Simulation summary

1. Ag3AsSe4 in P-43m, no. 215, (111) in-plane biaxial strain of -1.6%: r²SCAN length of lattice vector a 5.913 Å, volumetric mass density 5.743 g/cm³, average nearest-neighbour interatomic distance 2.473 Å, smallest first-neighbour distance of arsenic 2.387 Å, longest As bond length in the first coordination shell 2.393 Å, out-of-plane strain ε⊥ for the (111) orientation 1.869 %
2. beryllium magnesium cadmium selenide (Be2MgCdSe4) in I-4, no. 82: GGA-PBEsol elastic stiffness constant C33 75.34 GPa, elastic stiffness constant C44 38.07 GPa, νH 0.305, isotropic aggregate VP 4.673 km/s, speed of sound (shear waves, polycrystal) 2.475 km/s, ΘD (elastic) 297.1 K
3. intermetallic MgTiRhIn in F-43m, no. 216: TM volume 16.5 Å3/atom
4. iron(II,III) oxide (Fe3O4) in Fd-3m, no. 227: GGA-PBEsol (remark: doubtful: the run may have ended in a false, metastable or unconverged electronic or spin state) length of lattice vector a 8.046 Å, volumetric mass density 5.904 g/cm³, average nearest-neighbour interatomic distance 1.909 Å [experiment: a = 8.397 Å (magnetite, stoichiometric composition), density = 5.24 g/cm³ (spinel, 293 K)]
5. Hf2PdSb3 in P-4m2: rev-vdW-DF2 volume 22.0 Å3/atom
6. eta-AuSn4 in Ccce, no. 68, (001) in-plane biaxial strain of +1.6%: TM mean density of states in a window of roughly ±0.2 eV centred on EF 0.451 states/eV per atom, energy relative to the unstrained structure 2.796 meV per atom, average in-plane stress (tensile positive) 1.316 GPa
7. manganese monogermanide (MnGe) in P213, no. 198: PET-OMat-S (machine-learned potential) minimum optical phonon frequency ω_min at the Γ point (imaginary modes negative) 130.5 1/cm
8. rhombohedral bismuth telluride in R-3m, no. 166: rVV10 volume 36.1 Å3/atom [experiment: volume = 33.95 Å³/atom (diffraction)]
9. niobium gold carbide (Nb2AuC) in P63/mmc, no. 194: HSE (remark: without LO-TO splitting) highest-frequency Γ mode without LO–TO splitting 665 1/cm
10. scandium indium sulfide (Sc2InS) in C2/m, no. 12: GGA-PBEsol volume 20.2 Å3/atom
11. nickel tin oxide (NiSnO2) in P63/mmc, no. 194: HISS (remark: not the ground state) total magnetic moment per atom 0.50 Bohr magnetons per atom
12. SrB2SiS6 in P1, no. 1: evGW0@r2SCAN computed Eg^dir 4.433 eV
13. FePSe in Pmn21, no. 31: r2SCAN+rVV10 formation energy from the elements -0.34 eV/atom
14. Sn4SiGe3 in Cm: r²SCAN formation energy from the elements 0.07 eV/atom
15. CsRb2As in Fm-3m: PBEsol+D3 formation energy from the elements -0.49 eV/atom
16. AuNCO in Cmcm, no. 63: MACE-MPA-0+D3(BJ) (machine-learned potential) (remark: without LO-TO splitting) highest-frequency Γ mode without LO–TO splitting 2089 1/cm